Computed values

Compound, Space group, Case, Theory, Remark, Result, experiment
NiPtCd2Al8, "P2/m, no. 10", "neutral missing Cd atom (site 2 of 2), calculated in a cell of 24 atoms", LDA, -, electronic DOS in a window of about ±0.4 eV centered on the Fermi energy 0.370 states/eV per atom, -
InAlPSb(11-20) surface, "R3m, no. 160", slab thickness = 10.8 Å, r²SCAN, -, γ_surf 0.65 J m-2, -
Cd2SSe, "P4/mmm, no. 123", -, PET-MAD-S 1.6 (machine-learned potential), -, atomic volume 21.6 Å³/atom, -
PtAuGe8, C222, -, SCAN, doubtful, electronic DOS in a window of about ±0.4 eV centered on the Fermi energy 0.332 states/eV per atom, -
Cr2TiS4(001) surface, "C2/m, no. 12", slab thickness = 10.6 Å, MACE-MPA-0 (machine-learned potential), -, γ_surf 0.29 J m-2, -
FePd, R-3m, "(11-20) surface, 5.4 Å film", PBEsol, -, magnetic moment 1.69 μB/atom, -
ScAlO3, "R3c, no. 161", -, r²SCAN+rVV10, -, B_0 198 GPa, ScAlO3 (Pnma): bulk modulus = 218 GPa (isothermal equation of state from diffraction to 5.2 GPa)
WSiGe(010) surface, "Pmmn, no. 59", slab thickness = 16.1 Å, LDA, -, electronic DOS in a window of about ±0.2 eV centered on the Fermi energy 0.577 states/eV per atom, -